Calculations on monoclinic BaTeO₂(SO₄) (No. 4) with r2SCAN yield a computed bandgap energy of 3.95 eV.
With HSE06, we obtain for monoclinic ZrWO₄ (No. 12) a computed bandgap energy of 0.87 eV.
With HSE06, we obtain for cubic Sc₃RhO₆ (No. 206) a computed bandgap energy of 3.13 eV.
Calculations on BiTi2O6 (C2/m) with r²SCAN+rVV10 yield a computed bandgap energy of 0.12 eV.
Calculations on hexagonal MgMn₂Te₃ (No. 193) with HSE06 yield a computed bandgap energy of 1.30 eV.
Calculations on hexagonal TiMn₂SiC₂ (No. 194) with r2SCAN yield a computed bandgap energy of 0.00 eV.
Calculations on Re3SiAs6 (I4/mmm) with HSE06 yield a computed bandgap energy of 0.55 eV.
Calculations on triclinic KCN (No. 1) with r2SCAN yield a computed bandgap energy of 3.16 eV.
Calculations on GaNb3N6 (P-3m1) with r2SCAN yield a computed bandgap energy of 0.64 eV.
With GW (G0W0 from r²SCAN), we obtain for monoclinic MgAlSiN₃ (No. 9) a computed bandgap energy of 6.29 eV.
Calculations on rhombohedral CrB₂ (No. 166) with HSE06 yield a computed bandgap energy of 0.00 eV. Experiment gives CrB2 (P6/mmm) a band gap of 0 eV (a metal, no gap).
Calculations on monoclinic Mn₇Se₈ (No. 12) with r2SCAN yield a computed bandgap energy of 0.00 eV.
With r2SCAN, we obtain for Au2TiSi (Pmmn) a computed bandgap energy of 0.00 eV.
Calculations on orthorhombic BiGaO₂(CO₃) (No. 19) with r²SCAN+rVV10 yield a computed bandgap energy of 4.17 eV.
With HSE06, we obtain for monoclinic BiB₃O₆ (No. 5) a computed bandgap energy of 5.19 eV. In the lab, it shows a band gap of 4.55 eV (single crystal).
Calculations on MgAl2Se4 (Pnma) with HSE06 yield a computed bandgap energy of 3.12 eV.